Computed values

Formula, Symmetry, System, measured, Method, Remark, Result
Hg2ZnTe3, C2, -1% biaxial strain in the (100) plane, -, PET-OMat-S (machine-learned potential), -, ΔE vs. the undeformed cell 0.523 meV/atom; half-trace of the in-plane stress tensor (compression negative) -0.279 GPa
Mo1 S3 Se1 W1, "Cm, #8", -2% biaxial strain in the (100) plane, -, PBE+D3(BJ), -, cell length a 25.28 angstrom; b-axis length 3.119 angstrom; unit-cell edge length c 5.402 angstrom; ρ 7.264 g/cm^3; mean nearest-neighbour (NN) spacing 2.411 angstrom; minimum first-shell coordination distance d_min of W 2.384 angstrom
InGaAl2S6, R3, -, -, PBE, -, atomic volume 19 Å³ per atom
Br2 Cr1, "P-1, #2", -0.5% biaxial strain in the (001) plane, -, PBE+D3(BJ), -, total magnetic moment per atom 0.0 μB/atom
Mn1 Se1, "I-4m2, #119", -, Mn1 Se1 (P63mc): volume = 24.70 Å³/atom (diffraction), WC, -, atomic volume 23 Å³ per atom
IrPd3Si4, Pm, -, -, r²SCAN, -, density of states within about 0.2 eV of the Fermi energy 0.216 states/eV per atom
Mg1 O2 Zn1, "P3m1, #156", -, -, PET-MAD-S 1.6 (machine-learned potential), -, ΔE (vs. C2/m phase) 6.04 meV/atom
In2GaAs3, Imm2, -, -, PET-OMat-S (machine-learned potential), without LO-TO splitting, highest optical phonon frequency at Γ 233 cm^-1
CaC2-II, -, -, -, PET-MAD-S 1.6 (machine-learned potential), -, ΔE (vs. R-3m phase) -45.13 meV/atom
InVC2, P63mc, -, -, HSE06, -, theoretical Eg (direct) 1.237 eV
fluorite-type ScH2, Fm-3m, +1% biaxial strain in the (001) plane, -, PET-OMAD-S (machine-learned potential), -, frequency of the lowest Γ-point optical mode (negative values denote imaginary frequencies) 1028 cm^-1
rutile SnO2, "P4_2/mnm, #136", +1.5% uniaxial strain along [100], unstrained SnO2 (P42/mnm): volume = 11.91 Å³/atom (diffraction), PBEsol, -, atomic volume 12 Å³ per atom
Bi1 O6 Sn2 Ta1, "Amm2, #38", -, -, PBEsol, -, atomic volume 16 Å³ per atom
rock-salt NbN, -, -, -, PBEsol, -, density of states within about 0.2 eV of the Fermi energy 0.433 states/eV per atom; mean Fermi velocity ⟨vF⟩ 9.003 10⁵ m/s
NiAs-type MoN, -, -, -, optB88-vdW, -, density of states within about 0.2 eV of the Fermi energy 0.884 states/eV per atom; mean Fermi velocity ⟨vF⟩ 3.304 10⁵ m/s
Al1 Ga2 In1 S6, "R3, #146", -, -, SevenNet-0 (machine-learned potential), -, atomic volume 19 Å³ per atom
zinc-blende BP, "F-43m, #216", -, volume = 11.68 Å³/atom (diffraction), LDA, -, atomic volume 11 Å³ per atom
Cr1 Ge1 Te3, -, "2D sheet, +2.4% biaxial strain in its plane", -, TPSS, -, electron affinity 4.6 eV
SbTe4, P4/mcc, -2.25% biaxial strain in the (001) plane, -, PBE, -, half-trace of the in-plane stress tensor (compression negative) -2.138 GPa
Pt4 S3 Se4 Te1, "Pm, #6", +2% biaxial strain in the (001) plane, -, rev-vdW-DF2, -, ΔE vs. the undeformed cell 4.599 meV/atom; half-trace of the in-plane stress tensor (compression negative) 1.735 GPa
cubic BaTiO3, Pm-3m, -3% biaxial strain in the (110) plane, -, PBEsol, -, ΔE vs. the undeformed cell 29.77 meV/atom; half-trace of the in-plane stress tensor (compression negative) -13.14 GPa
Ga1 N6 Sc5, "P-3m1, #164", -, -, MACE-MPA-0 (machine-learned potential), -, elastic tensor component C44 121.0 GPa; Poisson's ratio (Voigt–Reuss–Hill average) 0.220; aggregate compressional wave velocity VP 9.020 km s⁻¹; vt (polycrystal) 5.404 km s⁻¹; Debye temperature ΘD from the average sound velocity 796.4 K
NaBiS2, P4/mmm, at 3 GPa, -, SevenNet-l3i5 (machine-learned potential), -, atomic volume 22 Å³ per atom
Li2 S4 Sn1 Zn1, "I-4, #82", -, -, SevenNet-0 (machine-learned potential), -, frequency of the lowest Γ-point optical mode (negative values denote imaginary frequencies) 94.01 cm^-1
Pt2 Sn1, "P6_3/mmc, #194", at 10 GPa, -, LDA, -, density of states within about 0.2 eV of the Fermi energy 0.410 states/eV per atom
Ge1 Mo1 Si1, "I4mm, #107", -, -, SCAN, doubtful: it includes the strain energy of another functional's geometry, enthalpy of formation -0.3 eV/atom
SrAg4AsBi, R3m, on the lattice of SrAg4SbBi, -, WC, -, theoretical band gap 0.0 eV
RbNaPb2I6, P4/mmm, -, -, SevenNet-l3i5 (machine-learned potential), -, atomic volume 51 Å³ per atom
Ba1 O2 S1 Sn1, "P4/mmm, #123", -, -, MACE-MPA-0 (machine-learned potential), -, atomic volume 19 Å³ per atom
Ge1 Si1 Sn1, "P-3m1, #164", -, -, LDA, -, density of states within about 0.2 eV of the Fermi energy 0.055 states/eV per atom
O3 Sn1 Zn1, "C2/m, #12", -, -, PBE, -, Hill shear modulus 46.96 GPa; Hill-averaged Young's modulus 124.5 GPa; Poisson's ratio (Voigt–Reuss–Hill average) 0.325; aggregate compressional wave velocity VP 5.472 km s⁻¹; vt (polycrystal) 2.786 km s⁻¹
O12 Sb3 Sr5, "P-1, #2", -, -, MACE-MPA-0 (machine-learned potential), without LO-TO splitting, highest optical phonon frequency at Γ 710 cm^-1